Ca$_4$N$_2$ClI [P$\bar{6}$m2], uniaxial [11$\bar{2}$0] strain of -1%; r2SCAN (remark: without LO-TO splitting); maximum zone-center phonon frequency (no LO-TO splitting): 498 cm-1
Hg$_5$CdS$_2$Se$_4$ [P1], -0.5% (001) biaxial strain; PET-MAD-S 1.6 (machine-learned potential) (remark: without LO-TO splitting); maximum zone-center phonon frequency (no LO-TO splitting): 259 cm-1
BaB$_2$PbO$_6$ [R$\bar{3}$], (10$\bar{1}$0)-plane biaxial strain: +3%, cell clamped out of plane; r2SCAN (remark: without LO-TO splitting); maximum zone-center phonon frequency (no LO-TO splitting): 1180 cm-1
τ-manganese aluminum [P4/mmm], -1.6% (110) biaxial strain; HSE06 (remark: doubtful); lowest zone-center optical phonon frequency (negative if imaginary): 253.4 cm-1
cristobalite-type PNO [I2$_1$2$_1$2$_1$]; BEEF-vdW; V/N: 12.7 Å^3/atom
NbHfAs [P4/nmm]; HSE06; DOS near E$_F$ (about ±0.2 eV): 0.438 states/eV per atom
CuAl$_2$Mo [Pmmm], at the lattice parameters of MoPt$_2$Cu; WC; DOS near E$_F$ (about ±0.2 eV): 0.641 states/eV per atom; mean Fermi speed: 4.363 10⁵ m/s
NiAs-type niobium monosulfide; r2SCAN; DOS near E$_F$ (about ±0.2 eV): 0.651 states/eV per atom; mean Fermi speed: 5.575 10⁵ m/s
hafnium trisulfide (HfS$_3$) [P2$_1$/m], +3.6% [100]/[010] shear strain; HSE06+D3; computed smallest direct gap: 1.834 eV; strain energy: 3.079 meV per atom; shear stress: 1.333 GPa; vs lab value: HfS3 (monoclinic ZrSe3-type, P21/m): smallest direct gap 2.3 eV (nanostructure, UV-vis-NIR absorption)
BiLaNa$_2$TeS$_3$ [Pm]; optB88-vdW (remark: doubtful); electron band mass: 0.27 m₀
AlRbSi [P6$_3$/mmc]; PET-OMat-S+D3(BJ) (machine-learned potential); single-crystal elastic constant C44: 8.27 GPa; ν$_H$: 0.283; polycrystalline longitudinal sound velocity: 4.815 km s⁻¹; transverse wave speed c$_T$ in a polycrystalline solid: 2.648 km s⁻¹; Debye temperature (elastic): 284.0 K
Al$_2$Mg$_2$Te$_4$Se [P$\bar{3}$m1], uniaxial [1$\bar{1}$00] strain of +0.5%; r2SCAN+rVV10; V/N: 28.5 Å^3/atom